Calculated properties

compound & space group & functional & remark & result & observed \\
\hline
MnRbS2 & I-4m2 & DFT (PBEsol) & not the ground state & lowest optical-branch frequency at the BZ center (negative for an imaginary mode) 86.81 cm-1 & - \\
PtSn2VTe8 & P3m1 & rev-vdW-DF2 & - & net spin moment 0.13 μ_B/atom & - \\
MgNbCo2 & Fm-3m & DFT-LDA & - & calculated band-gap energy 0.00 eV & - \\
Ta2O5 & Pmmn & PET-OMat-S+D3(BJ) (machine-learned potential) & - & volume per atom 14.0 A^3/atom & Ta2O5 (Pmmm): volume = 12.73 Å³/atom (diffraction) \\